formula, space group, system, experiment, functional, remark, result
Cs2H2TeSe, #1, -, -, HSE06, -, highest Gamma-point phonon wavenumber of the calculated cell 2386 cm-1
BiAsOS2, #46, -, -, SevenNet-0 (machine-learned potential), -, lowest optical phonon frequency at Γ (imaginary shown as negative) -184.8 cm-1
AuRhCu2, #123, -, -, LAK, -, theoretical electronic band gap 0.0 eV
BaMgHg2Al2, #164, -, -, HSE06, -, heat of formation -0.3 eV per atom
In4NPAs2, #156, biaxially strained by -1.5% in the (10-10) plane, -, PBEsol, -, volume 24 A^3/atom
SiS2, #137, -, -, LDA, -, theoretical electronic band gap 1.3 eV
zinc-blende CdSe, F-43m, -, "CdSe (wurtzite, P63mc): bulk modulus = 53 GPa", LDA, -, B_0 58 GPa
BaP, #189, -, -, PBEsol, -, lowest optical phonon frequency at Γ (imaginary shown as negative) 68.69 cm-1; direction-averaged lattice contribution to the thermal conductivity at room temperature 1.950 W m-1 K-1; phonon thermal conductivity perpendicular to the c-axis at room temperature 1.980 W m-1 K-1; κ_ph ∥ c at room temperature 1.891 W m-1 K-1; average κ_L at room temperature (isotopically pure) 1.954 W m-1 K-1
Y4P3Se, #139, -, -, PBEsol, -, B_0 92 GPa
Sr3TaN3, #63, at the lattice parameters of Ca3TaN3, -, SG4, -, theoretical minimum direct energy gap 1.076 eV
SiSn, #186, biaxially strained by -1.5% in the (0001) plane, -, GFN1-xTB (tight binding), -, energy relative to the unstrained structure 3.817 meV per atom; half-trace of the in-plane stress tensor (compression negative) -1.507 GPa
K3SH, Pm-3m, -, -, LDA, -, G_Hill 16.86 GPa; E_VRH 40.85 GPa; second-order elastic constant C11 57.90 GPa; second-order elastic constant C12 6.42 GPa; second-order elastic constant C44 12.62 GPa
Ca4O3S, #121, at 12 gigapascals, -, PBEsol, -, lowest optical phonon frequency at Γ (imaginary shown as negative) 169.8 cm-1; mean high-frequency relative permittivity 4.251; polarization-averaged long-wavelength refractive index 2.062; birefringence (n_e − n_o) -0.072
Mg2CdHg4S7, #160, biaxially strained by +1.5% in the (0001) plane, -, optB86b-vdW, doubtful: the gap is so narrow that the bands may be crossed or inverted, theoretical minimum direct energy gap 0.140 eV
Ti3Ir2Pt, #123, biaxially strained by +1.2% in the (001) plane, -, HSE06, -, lowest optical phonon frequency at Γ (imaginary shown as negative) 56.59 cm-1
CaPdAlSi2, #119, biaxially strained by +1.2% in the (100) plane, -, r2SCAN, -, lowest optical phonon frequency at Γ (imaginary shown as negative) 85.67 cm-1